GaAlIn2Se6 (R3m), 1/1 SL / r2SCAN+D3(BJ) / formation energy -0.75 eV per atom
Sb2S2Te, two-dimensional (2D) nanosheet, bilayer, 180° twist, S on top of S / rev-vdW-DF2 / electron affinity 5.05 eV
NiZr4 (I4/m) / BEEF-vdW / density of states within about 0.4 eV of the Fermi level 1.325 states/eV per atom
Ga2Pu (P6/mmm) / r2SCAN / magnetic moment 1.88 μB per atom
VInO4 (I41/a) / SevenNet-0+D3(BJ) (machine-learned potential) / volume 11.2 Å³ per atom; vs measured: VInO4 (Cmcm): volume 13.53 Å³/atom (diffraction)
RuV5 (Cmmm) / r2SCAN+SOC / density of states within about 0.4 eV of the Fermi level 1.012 states/eV per atom
Mn2Nb5Ta5 (Pmmm), 1/1 SL / PBEsol / formation energy -0.02 eV per atom
GaMn2Zr2GeC2 (P-6m2), 1/1 SL / MS1 (remark: doubtful: it includes the strain energy of another functional's geometry) / formation energy -0.35 eV per atom